Experimentally, unstrained BN (hexagonal, P63/mmc) has a band gap of 6.5 eV (approximate value). At the HSE06@PBE level, h-BN (P6$_3$/mmc) (-3% biaxial strain in the (0001) plane, other dimensions held) shows a calculated electronic band gap of 5.13 eV. At the PBEsol level, ZrWO$_5$ (Pm) (-1.5% biaxial strain in the (100) plane) shows a calculated electronic band gap of 1.21 eV. Measurements on unstrained Ir (Fm-3m) find a band gap of 0 eV (a metal, no gap). At the LDA level, fcc Ir (-0.75% biaxial strain in the (111) plane) shows a calculated electronic band gap of 0.00 eV. At the AM05 level, a sheet of Sb6STe8 (+1.6% biaxial strain in its plane) shows a calculated electronic band gap of 0.49 eV. According to rev-vdW-DF2, Ge$_2$SbGaS$_5$ (P3m1) has a calculated electronic band gap of 0.26 eV. According to PBE, WNiAl$_3$ (I4mm) has a calculated electronic band gap of 0.00 eV. As measured, CsBr (Pm-3m) has a band gap of 7.18 eV. According to PBE, CsCl-type CsBr (Pm-3m) has a calculated electronic band gap of 4.23 eV. At the HSE06@PBE level, Cs$_2$AuInCl$_6$ (Pmn2$_1$) (at 4 GPa) shows a calculated electronic band gap of 2.18 eV. At the HSE06@PBE level, MgGeO$_2$ (Pm) shows a calculated electronic band gap of 2.20 eV. According to HSE06@PBE, Na$_3$NbS$_4$ (P$\bar{4}$3m) has a calculated electronic band gap of 4.14 eV. At the LDA level, ordered BeSe$_{0.75}$S$_{0.25}$ (P$\bar{4}$3m) (-3% biaxial strain in the (111) plane, other dimensions held) shows a calculated electronic band gap of 2.35 eV. At the HSE06@PBE level, ordered Si$_{0.5}$Ge$_{0.5}$O$_2$ (P2$_1$2$_1$2) shows a calculated electronic band gap of 4.78 eV. Experiment gives GaP (P63mc) a band gap of 2.19 eV (nanostructure, film, 10 K, photoluminescence excitation). At the r²SCAN level, 2H-GaP shows a calculated electronic band gap of 1.73 eV. At the LDA+SOC level, ordered W$_{0.75}$Mo$_{0.25}$Se$_2$ (P$\bar{6}$m2) (+3% uniaxial strain along [11-20], other dimensions held) shows a calculated electronic band gap of 0.76 eV. According to WC, ordered AlP$_{0.5}$Sb$_{0.5}$ (R3m) (-3% uniaxial strain along [0001], other dimensions held) has a calculated electronic band gap of 0.37 eV. According to HSE06@PBE, a sheet of GaS (+1.6% uniaxial strain along a shortest lattice vector, other dimensions held) has a calculated electronic band gap of 3.35 eV.